At the PBEsol level, Sr3LaPd4As4 (C2/m) shows a formation energy of -1.05 eV per atom.

According to PBEsol, Cr2Ta2C3 (C2/m) has a lowest zone-center optical phonon frequency (negative if imaginary) of 134.0 cm⁻¹.

At the r²SCAN level, PbSn3Te4 (Cmmm) shows a theoretical electronic gap between occupied and empty levels of 0.180 eV.

At the r2SCAN+SOC level, Au2CuIn (I-4m2) shows a DOS near EF (about ±0.4 eV) of 0.283 states/eV per atom.

At the PBEsol level, La substituting for Sr in SrMgAuAg (R3m) (1 in 13) shows a substitution energy of 0.00 eV.

According to SOGGA, a Cd_Ag center in NbPd9Ag2 (P4/mmm) (1 in 4) has a DOS near EF (about ±0.4 eV) of 0.833 states/eV per atom.

At the HSE06 level, an Au_Sc center (site 1 of 2) in Sc2S3 (discandium trisulfide) (Fddd) (1 in 16) shows a theoretical widest gap in the density of states around EF of 1.707 eV and a theoretical electronic gap between occupied and empty levels of 1.707 eV. Measurements on undoped Sc2S3 (Fddd) find a band gap of 2.8 eV.

According to HSE06, a Ti4TaRu3Cu2(11-20) slab (R3m) (6.5 Å film) has a WF of 4.41 eV.

At the r2SCAN+rVV10 level, a neutral V_Te center (next to 1 Mg, 2 Pb and 3 Sn) in MgPbSn2Te4 (P2/m) (32-atom cell) shows a theoretical electronic gap between occupied and empty levels of 0.143 eV.

According to r²SCAN, perovskite LiEuH3 has a DOS near EF (about ±0.4 eV) of 0.840 states/eV per atom, a spin polarization P close to the Fermi level of 99.97 % and a largest on-site spin moment of 6.837 μ_B.

According to HSE06, a neutral V_Ti center in LaTiAlGe2 (I-4m2) (25-atom cell, from the pure elements) (remark: doubtful: it includes the strain energy of another functional's geometry) has an E_form of 1.27 eV.

According to r²SCAN, a neutral Nb_Mo center (site 3 of 6) in TiNbMo14 (Cmmm) (32-atom cell, from the pure elements) has an E_form of 0.03 eV.

At the PBE0-1/3 level, a Pb_Hg center (site 2 of 4) in Hg4BiS2Cl5 (P21) (1 in 8) shows a theoretical widest gap in the density of states around EF of 4.190 eV and a theoretical electronic gap between occupied and empty levels of 4.190 eV. As measured, undoped Hg4BiS2Cl5 (P21) has a band gap of 2.52 eV (powder, diffuse reflectance).

At the HISS level, Ti2Fe3Pt4 (C2/m) shows a DOS near EF (about ±0.2 eV) of 0.308 states/eV per atom, a spin polarization P close to the Fermi level of -3.31 % and a largest on-site spin moment of 3.425 μ_B.

According to BEEF-vdW, the (110) surface of IrAu8 (I4/mmm) (18.2 Å film) has a WF of 5.31 eV.

According to r²SCAN, Ca2Pd6Ga (C2/m) has a volume per atom of 18.0 Å^3/atom.